Calculated properties

- InSb2Se4Br (space group C2/m): DFT (r2SCAN) unit cell dimension a 21.316 Å, length of lattice vector c 12.337 Å, lattice parameter β 119.43 degrees [lab value: a = 20.772, b = 4.002, c = 11.939 Å (293 K, X-ray diffraction, on the paper's own axes)]
- WOCl4 (space group I4): DFT (PBE) unit cell dimension a 9.645 Å, length of lattice vector c 3.994 Å [lab value: a = 8.48, c = 3.99 Å]
- alpha-TaBiO4: vdW-DF3-opt2 unit cell dimension a 5.677 Å, cell length b 11.786 Å, length of lattice vector c 4.989 Å [lab value: a = 5.638, b = 11.773, c = 4.961 Å (diffraction, on the paper's own axes)]
- double perovskite TaYSr2O6: r2SCAN+D4 unit cell dimension a 5.797 Å, cell length b 5.873 Å, length of lattice vector c 10.052 Å, lattice parameter β 125.03 degrees
- L21 SnTiPd2: RPBE unit cell dimension a 6.522 Å [lab value: a = 6.335 Å (cubic MnCu2Al-type full Heusler, 300 K, powder XRD)]
- Cr5Ge3 (space group I4/mcm): hybrid DFT (HSE06) unit cell dimension a 10.042 Å, length of lattice vector c 5.007 Å [lab value: a = 9.41, c = 4.783 Å (D8_m (W5Si3 type))]
- Zn3As2 (space group P42/nmc): LAK unit cell dimension a 8.471 Å, length of lattice vector c 11.937 Å [lab value: a = 8.316, c = 11.76 Å (Zn3P2 type)]
- rutile-type RuO2: BEEF-vdW unit cell dimension a 4.546 Å, length of lattice vector c 3.138 Å [lab value: a = 4.497, c = 3.105 Å (rutile)]
- inverse spinel CuFe2O4 (space group Imma): HSE06+D3 (remark: D3 may have made this false) unit cell dimension a 5.774 Å, cell length b 5.730 Å, length of lattice vector c 8.749 Å
- chalcopyrite ZnGeP2 (space group I-42d): HSEsol unit cell dimension a 5.424 Å, length of lattice vector c 10.655 Å [lab value: a = 5.46, c = 10.76 Å (chalcopyrite)]
- A15 Nb3Ge: r2SCAN+D3 unit cell dimension a 5.119 Å [lab value: a = 5.195 Å (A15, neutron irradiated to 6.5e19 n/cm2, mostly amorphized, X-ray diffraction)]
- Sc2Cu2Sr3O5S2 (space group I4/mmm): revPBE unit cell dimension a 4.118 Å, length of lattice vector c 26.525 Å [lab value: a = 4.07, c = 26.02 Å (powder X-ray diffraction)]
- CrK2O4 (space group Pnma): DFT (r2SCAN) unit cell dimension a 7.633 Å, cell length b 5.860 Å, length of lattice vector c 10.346 Å [lab value: a = 7.663, b = 5.922, c = 10.388 Å (diffraction, on the paper's own axes)]
- Li2MoO6Te (space group P21/c): revPBE+D3 unit cell dimension a 5.362 Å, cell length b 13.002 Å, length of lattice vector c 8.405 Å, lattice parameter β 124.82 degrees
- cubic TlI: SCAN unit cell dimension a 4.226 Å [lab value: a = 4.2 Å (cP2)]
- tetragonal Ta5Si3: DFT (PBEsol) unit cell dimension a 6.504 Å, length of lattice vector c 11.812 Å [lab value: a = 6.503, c = 11.849 Å (tetragonal, second form)]